Calculated properties

Formula, Symmetry, System, Method, Remark, Result, measured
ordered Sn0.125Si0.375Ge0.5, No. 121, -, GFN1-xTB (tight binding), -, softest optical mode frequency at q = 0 (negative if unstable) 59.17 cm⁻¹, -
GaTaO4, No. 26, -, PBE, -, ρ 6.866 g/cc; nearest-neighbor distance averaged over all atoms 1.953 Å; unit cell dimension a 3.037 Å; cell length b 5.015 Å; c lattice constant 9.993 Å; ⟨d⟩ from the Ta site to its 6 NNs 2.005 Å, -
Zr2InC MAX phase, P63/mmc, -, r2SCAN, -, unit cell dimension a 3.364 Å; c lattice constant 15.04 Å; ρ 6.970 g/cc; nearest-neighbor distance averaged over all atoms 2.523 Å, "a = 3.34, c = 14.91 Å (MAX phase), density 7.1 g/cm³ (theoretical density from lattice parameters)"
ordered K0.8Na0.2Cl, No. 87, pressurized to 2 GPa, MACE-MPA-0 (machine-learned potential), -, average volume per atom 28 A^3/atom, -
Ba2ZrSnO6, No. 123, -, MACE-MPA-0 (machine-learned potential), -, softest optical mode frequency at q = 0 (negative if unstable) 79.57 cm⁻¹, -
AuLaO2, No. 194, -, SevenNet-0 (machine-learned potential), -, heat of formation -2.2 eV/atom, -
CdZn2Te3, No. 156, -2% strain applied along the [1-100] axis, PBE, without LO-TO splitting, highest optical phonon frequency at Γ 177 cm⁻¹, -
PbCaZr2O6, I-42m, -, WC, doubtful: it includes the strain energy of another functional's geometry, heat of formation -3.1 eV/atom, -
Fe3CoNi8, No. 47, -, SevenNet-l3i5 (machine-learned potential), -, average volume per atom 11 A^3/atom, -
ordered W0.5Mo0.5SSe, No. 156, -1% biaxial strain parallel to (0001), HSE06@PBE, -, theoretical energy gap 0.9 eV, "W0.5Mo0.5SSe (alloy, P63/mmc): optical gap 1.74 eV (nanostructure, UV-Vis absorbance)"
Fe3CoPtNi, No. 156, -, PBE, -, electronic DOS in a window of about ±0.2 eV centered on the Fermi energy 0.867 states/eV per atom; spin polarization around the Fermi energy -34.99 %; largest local spin magnetic moment μ_spin 2.631 μB, -
Cu2GaScO4, No. 164, -, PBE, -, theoretical smallest valence-to-conduction band gap at the same k-point 1.640 eV, -